When the Ni-Sn compound NiSn4 (I4/mmm) (+1.2% biaxial strain parallel to (001)) is calculated with r2SCAN meta-GGA, the volume is 24.1 Å³ per atom. We ran r2SCAN+SOC on γ''-NbNi3 (I4/mmm) (under uniaxial strain of +0.5% in the [110] direction) and found that its volume is 12.1 Å³ per atom. Experiment gives unstrained NbNi3 (I4/mmm) a volume of 12.14 Å³/atom (diffraction). When rock-salt HfN (Fm-3m) (+1.2% uniaxial strain along [111]) is calculated with r2SCAN meta-GGA, the volume is 11.6 Å³ per atom. As measured, unstrained HfN (Fm-3m) has a volume of 11.53 Å³/atom (diffraction). We ran rMS-RPBEl on CdGaPSe (R3m) and found that its volume is 24.6 Å³ per atom. We ran vdW-DF3-opt2 on Si5Sn (I-4m2) and found that its volume is 22.5 Å³ per atom. We ran DFT (PBEsol) on Ta3NbCr2 (P4/mmm) and found that its volume is 15.4 Å³ per atom. We ran DFT (PBEsol) on Rb4HFBr2 (P2/m) and found that its volume is 31.3 Å³ per atom. When PbSi4O9 (C2) is calculated with MACE-MPA-0 (machine-learned potential), the volume is 11.5 Å³ per atom. When the Nb-Rh compound Nb4Rh (I4/m) is calculated with SOGGA11, the volume is 16.9 Å³ per atom. When the ruthenium nickel palladium silicide Ru4NiPd3Si4 (I-42m) is calculated with HSE06 hybrid DFT (remark: doubtful), the volume is 13.6 Å³ per atom. When HfAsN (P4/nmm) is calculated with DFT (PBEsol), the volume is 16.1 Å³ per atom. When GaIn4As4N (Imm2) is calculated with DFT (PBEsol), the volume is 24.0 Å³ per atom. We ran PET-MAD-S 1.6 (machine-learned potential) on Hg2SnSiAs4 (I-4) (+2% biaxial strain parallel to (001)) and found that its volume is 26.7 Å³ per atom. When RbO3Cl (R3m) is calculated with HSE06 hybrid DFT (remark: doubtful: it relaxed to a cell whose proportions differ from the given one's by over 8%), the volume is 18.6 Å³ per atom. As measured, RbO3Cl (R3m) has a volume of 17.51 Å³/atom (diffraction). We ran r2SCAN meta-GGA on the zirconium scandium gallium carbide Zr6ScGa2C3 (C2/m) and found that its volume is 17.4 Å³ per atom. We ran rev-vdW-DF2 on AuC2N3 (Cmcm) and found that its volume is 14.0 Å³ per atom. When the lithium scandium niobium oxide LiSc2NbO6 (R3) is calculated with DFT-LDA, the volume is 11.0 Å³ per atom. When LaTaN2Se (P4mm) is calculated with r2SCAN meta-GGA, the volume is 19.0 Å³ per atom. When NbMoS3Se (P3m1) is calculated with rVV10, the volume is 20.0 Å³ per atom. When the vanadium cobalt silicide V2CoSi2 (Immm) is calculated with DFT (PBEsol), the volume is 12.3 Å³ per atom. When the barium strontium copper oxide BaSrCu3O5 (Amm2) is calculated with MACE-MPA-0 (machine-learned potential), the volume is 14.6 Å³ per atom. When wurtzite InBi is calculated with TM, the volume is 37.8 Å³ per atom. As measured, InBi (P4/nmm) has a volume of 29.88 Å³/atom (diffraction). When InAl3P2As2 (R3m) (-1% biaxial strain parallel to (0001)) is calculated with SevenNet-0 (machine-learned potential), the volume is 23.1 Å³ per atom. We ran DFT (PBEsol) on EuSb2O4I (P4/mmm) and found that its volume is 17.2 Å³ per atom. We ran r2SCAN+rVV10 on ZrSeTe (C2/m) and found that its volume is 28.6 Å³ per atom. When LaNi2P2 (I4/mmm) is calculated with DFT-LDA, the volume is 14.6 Å³ per atom. Experiment gives it a volume of 15.47 Å³/atom (diffraction). We ran HSE06 hybrid DFT on the Hf-In-Tl compound HfIn2Tl (I-4m2) and found that its volume is 22.7 Å³ per atom. When GeSi10C (P3m1) (-2% biaxial strain parallel to (0001)) is calculated with GFN1-xTB (tight binding), the volume is 19.8 Å³ per atom. When the lanthanum cobalt boride LaCo2B2 (I4/mmm) is calculated with optB88-vdW, the volume is 13.3 Å³ per atom. We ran DFT (PBEsol) on the barium silicide BaSi2 (P6/mmm) and found that its volume is 24.2 Å³ per atom. As measured, it has a volume of 26.87 Å³/atom (diffraction). We ran PET-MAD-S 1.6 (machine-learned potential) on the Sc-Au-Ag compound ScAuAg (I4mm) (under uniaxial strain of -1% in the [110] direction) and found that its volume is 18.4 Å³ per atom. We ran SevenNet-l3i5 (machine-learned potential) on MnCuGa (P63/mmc) (+0.8% biaxial strain in the (11-20) plane) and found that its volume is 13.9 Å³ per atom.